Simulation summary

According to BEEF-vdW, IrCu6 (R-3m, No. 166) has a mean atomic volume of 12.8 Å³ per atom. At the hybrid DFT (HSE06) level, Ta7Ni (Im-3m, No. 229) (ε_biax = +2.25% in the (110) plane, all other strains zero) shows a density of states within about 0.2 eV of the Fermi energy of 0.957 states/eV per atom, a ΔE vs. the undeformed cell of 22.04 meV/atom and an average in-plane stress (tensile positive) of 8.447 GPa. According to MGGAC, ε-Fe (parallel (FM) spin order) has a density of states within about 0.4 eV of the Fermi energy of 0.968 states/eV per atom, a spin polarization near the Fermi level of -76.17 % and a highest spin moment of any atom of 2.615 μ_B. Experimentally, Fe (γ (fcc)) has an ordered moment of 0.7 μB (for Fe, precipitates in fcc copper, 1.5-4.6 K, neutron diffraction). According to optPBE-vdW, BaHfPb2O6 (P4mm, No. 99) has a ΔHf of -2.33 eV/atom. At the r²SCAN+D3(BJ) level, C8H6F4 (P-1, No. 2) shows a ΔHf of -0.56 eV/atom. According to DFT (r2SCAN), Ba2SnWS6 (Pmn21) has a ΔHf of -1.26 eV/atom. According to evGW0@r²SCAN, CaIrO3-type Al2O3 (Cmcm) has a calculated direct gap Eg,dir of 7.593 eV. When Al2O3 (α, R-3c) is measured, the band gap is 8.8 eV (direct). At the SevenNet-0 (machine-learned potential) level, Pt3Ni3Cd2 (Pmmm, No. 47) shows a ΔHf of -0.06 eV/atom. According to DFT (r2SCAN), Hf2VAl (P4/mmm, No. 123) has a magnetic moment per atom of 0.46 μB/atom. At the DFT (PBEsol) level, AgAlPbO4 (I-4, No. 82) shows a mean atomic volume of 16.3 Å³ per atom. At the DFT (PBEsol) level, anti-La2O3-type Mg3N2 shows a mean atomic volume of 11.5 Å³ per atom. At the DFT (r2SCAN) level, MgFeIr (Imma) (spins up-up-down-down) (remark: doubtful) shows a ΔE vs. the FM-start solution of -25.41 meV per Fe atom. According to DFT (r2SCAN), Ca4AgSnN2 (Amm2, No. 38) has a density of states within about 0.2 eV of the Fermi energy of 0.242 states/eV per atom. According to rVV10, C20H12I2N4O4 (Cc, No. 9) has an orientationally averaged effective hole mass (harmonic average) of 1.367 m0. According to SCAN+rVV10, MnPdPtO6 (P-31c, No. 163) (ferromagnetic order) has a highest spin moment of any atom of 2.789 μ_B. At the rMS-RPBEl level, CaIr2In2 (P21/m, No. 11) shows a ΔHf of -0.19 eV/atom. At the DFT (PBEsol) level, post-aragonite SrCO3 (Pmmn, No. 59) (remark: without LO-TO splitting) shows a highest phonon wavenumber at q = 0 (without LO–TO splitting) of 1471 cm-1. Experimentally, SrCO3 (Pnma) has a highest zone-centre phonon of 1546 cm⁻¹ (298 K, Raman spectroscopy). According to DFT (LDA), In2Al2NAs3 (P-4m2, No. 115) has a ΔHf of -0.29 eV/atom. At the MS-PBEl level, HfNb2Cu (P4/mmm, No. 123) (cell parameters taken from HfZr2Cu) shows a density of states within about 0.2 eV of the Fermi energy of 1.100 states/eV per atom and an average vF of 3.001 10⁵ m/s. At the DFT (r2SCAN) level, TlPbIBr2 (Cmc21, No. 36) shows a ΔHf of -1.08 eV/atom. At the DFT (PBEsol) level, Ag4CuNiSn2 (Pm, No. 6) shows a mean atomic volume of 16.5 Å³ per atom. At the DFT (PBEsol) level, NiO (Fm-3m) (spins ferromagnetic) shows a lattice parameter a of 4.115 Å, a crystallographic density Dx of 7.118 g/cc and a mean NN distance of 2.058 Å. In the lab, NiO (bunsenite, Fm-3m) shows a density of 6.898 g/cm³. In the lab, NiO (face-centred cubic, Fm-3m) shows a = 4.168 Å. At the DFT (r2SCAN) level, La2TaNbN4O2 (Pm, No. 6) shows a ΔHf of -2.18 eV/atom. At the HSE06+D3(BJ) level, VS2H (R3m) shows a calculated band gap Eg of 1.33 eV.